{"compound": "Zn3Pd2", "space_group": "P-3m1", "system": "+2% biaxial strain in the (0001) plane", "method": "SevenNet-0 (machine-learned potential)", "volume [Å³/atom]": 17}
{"compound": "LaZn2GaAl", "space_group": "Imm2", "system": "+1% biaxial strain in the (001) plane, other dimensions held", "method": "DFT-PBEsol", "density of states within about 0.2 eV of the Fermi level [states/eV per atom]": 0.298, "energy relative to the unstrained cell [meV/atom]": 1.782, "mean in-plane stress, positive in tension [GPa]": 1.710}
{"compound": "SnSi3O8", "space_group": "C2", "system": "+3% biaxial strain in the (001) plane", "method": "DFT-PBEsol", "electron effective mass [m_e]": 0.80}
{"compound": "WCa2SrN4", "space_group": "Pmn2_1", "method": "DFT-r2SCAN", "calculated band gap [eV]": 3.1}
{"compound": "MoHgO4", "space_group": "P2/c", "method": "DFT-HSE06", "mean distance from the Hg site to its 6 nearest neighbours [Å]": 2.410}
{"compound": "MoAu5", "space_group": "P-62m", "method": "HISS", "volume [Å³/atom]": 17}
{"compound": "CuSrSeF", "space_group": "P4/nmm", "expt.": "CuSrSeF (P4/nmm): band gap 2.8 eV (film, UV-vis-NIR optical transmission)", "method": "DFT (LDA)", "calculated smallest direct gap [eV]": 1.422}
{"compound": "CuCo3Ti2", "space_group": "R-3m", "method": "LAK", "magnetic moment [μB/atom]": 0.8}
{"compound": "Al3AgIrCo", "space_group": "I4/mmm", "method": "DFT-HSE06", "remark": "doubtful: it includes the strain energy of another functional's geometry", "formation energy [eV/atom]": -0.5}
{"compound": "AuPd", "space_group": "Pm-3m", "method": "BEEF-vdW", "volume [Å³/atom]": 17}
{"compound": "AmO2", "space_group": "Fm-3m", "system": "+1.5% biaxial strain in the (001) plane", "method": "PBEsol+SOC", "remark": "doubtful", "density of states within about 0.2 eV of the Fermi level [states/eV per atom]": 1.078}
{"compound": "ZrN", "space_group": "P-62m", "system": "on the lattice of ZrO", "expt.": "unstrained ZrN (Fm-3m): band gap 0 eV (a metal, no gap)", "method": "MS0", "calculated band gap [eV]": 0.0}